Compound & Space group & Functional & Result & experiment \\
\hline
Hf$_{3}$SrC$_{2}$N$_{2}$ & R$\bar{3}$m & r2SCAN meta-GGA & computed energy gap 0.00 eV & - \\
Ag$_{4}$SO$_{4}$ & I$\bar{4}$ & r2SCAN+D4 & magnetization M 0.00 μ_B/atom & - \\
Cs$_{3}$BO$_{3}$ & P6$_{3}$/m & DFT (PBE) & computed E$_{g}$^dir 1.43 eV & - \\
Pt$_{2}$PbI$_{6}$ & P$\bar{1}$ & r2SCAN+rVV10 & crystallographic density D$_{x}$ 6.92 g/cm3; cohesive energy (E$_{coh}$) 2.93 eV atom⁻¹ & - \\
PtIF & Pc & r2SCAN+rVV10 & crystallographic density D$_{x}$ 9.03 g/cm3; formation energy ΔE$_{cp}$ relative to the most competing phases 152 meV per atom; cohesive energy (E$_{coh}$) 3.43 eV atom⁻¹ & - \\
MnCsBr$_{3}$ & P6$_{3}$/mmc & r2SCAN meta-GGA & volume 33.1 A^3/atom & volume 32.76 Å³/atom (diffraction) \\
AlSrF$_{5}$ & P2$_{1}$2$_{1}$2$_{1}$ & r2SCAN meta-GGA & r2SCAN electronic dielectric constant 2.12 & - \\
Ge1 Pd2 Tb1 & Pnma & DFT (PBE) & elastic shear modulus 42 GPa; E 113 GPa & - \\